Computed values

We ran vdW-DF3-opt2 on chalcopyrite manganese germanium diphosphide and found that its calculated band gap is 0.27 eV.
Experimentally, In4Te3 (Pnnm) has a band gap of 0.46 eV. We ran HSE06, corrected for spin-orbit coupling on orthorhombic tetraindium tritelluride [#58] and found that its calculated least direct gap is 0.57 eV.